First-principles data

At the r²SCAN+rVV10 level, Sm2CuS (Cmcm) shows a V/N of 22.8 Å3/atom.
According to r2SCAN, perovskite europium manganite(100) surface has a surface formation energy of 1.20 J m-2.
At the PBEsol level, cubic Ta6AlSb(110) surface (Pm-3) shows a surface formation energy of 2.31 J m-2.
At the r²SCAN+rVV10 level, trigonal InSiTe3(0001) surface (P-31m) shows a surface formation energy of 0.14 J m-2.
At the r2SCAN level, V8Co (R-3) shows a B0 of 174 GPa.
According to r2SCAN, Na2La2PtO6 (C2) has a V/N of 13.5 Å3/atom.
At the r²SCAN+rVV10 level, vacancy-ordered double perovskite cesium hexachlorostannate shows a V/N of 30.2 Å3/atom. In experiments on it, the volume is 30.97 Å³/atom (diffraction).
At the r2SCAN level, monoclinic calcium thiocyanate(001) surface (C2/c) shows a surface formation energy of 0.20 J m-2.
According to r2SCAN, monoclinic Ba2TiOF6 (Cc) has a ρ_calc of 4.89 g cm⁻³, a formation energy with respect to competing phases of 7 meV atom⁻¹ and an atomisation energy per atom of 5.67 eV/atom.
According to r2SCAN, orthorhombic Mn6Co5Ge (Pmmm) has a largest atomic magnetic moment of 3.32 μB, a magnetization of 1.54 T, a Fermi-level spin polarization magnitude of 95 % and a min(E_non-FM) − EFM of -109 meV per magnetic atom.
According to r2SCAN, Co2ZnSi (P4/mmm) has a largest atomic magnetic moment of 0.60 μB, a magnetization of 0.00 T, a Fermi-level spin polarization magnitude of 0.00 % and a min(E_non-FM) − EFM of -17 meV per magnetic atom.
According to r2SCAN, orthorhombic silver gallium oxide(100) surface (Pna2_1) has a surface formation energy of 0.99 J m-2.
At the r²SCAN+U level, MnP4O11 (P-1) shows a theoretical VBM–CBM gap of 4.15 eV.
At the HSE06 level, orthorhombic Sr2Sn (Pnma) shows a theoretical VBM–CBM gap of 0.59 eV.
At the r²SCAN+rVV10 level, K2S2 (P-62m) shows a shear modulus of 11 GPa and a Young's modulus of 28 GPa.
At the r2SCAN level, AgBr2Cl (Cm) shows a net spin moment of 0.00 μ_B/atom.
At the r2SCAN level, orthorhombic Ca3Pd (Pnma) shows a ρ_calc of 2.99 g cm⁻³, a formation energy with respect to competing phases of 0 meV atom⁻¹, an atomisation energy per atom of 3.01 eV/atom and a D(EF) of 0.59 per eV per atom.
According to r2SCAN, monoclinic In2Ti2O7 (C2/m) has a ρ_calc of 4.82 g cm⁻³, a formation energy with respect to competing phases of 33 meV atom⁻¹ and an atomisation energy per atom of 5.72 eV/atom.
According to r2SCAN, orthorhombic Y2Rh2Au (Cmmm) has a V/N of 20.9 Å3/atom.
At the r²SCAN+U level, orthorhombic lanthanum ferrite (Pnma) shows a μ_0M of the weak FM component of 6.5 mT.
At the HSE06 level, CaO3 (Aea2) shows a theoretical VBM–CBM gap of 4.79 eV.
According to DD-r²SCANH with spin-orbit coupling, CuCd2GaTe4 (I-42m) has a DD-r²SCANH direct–fundamental gap difference Eg,dir − Eg of 0.00 eV.
According to r²SCAN+rVV10, rhombohedral ordered ZnTe0.2Se0.8 (R3m) has a shear modulus of 29 GPa and a Young's modulus of 75 GPa.
At the r²SCAN+DMFT at 600 K level, orthorhombic nickel sulfate (Cmcm) (double counting: following, bands: r2scan, kelvin: 600) shows a share of a single magnetic ion species in the poorer gap edge's states by dynamical mean field theory (DMFT) of 65 %.